* ZrTaSiGe (Pm): revPBE D(E) averaged from about 0.2 eV below to about 0.2 eV above EF 0.472 states/eV per atom
* CrN (P63/mmc, hexagonal): LDA volume 8 Å^3/atom [lab value: CrN (Fm-3m): volume 8.92 Å³/atom (diffraction)]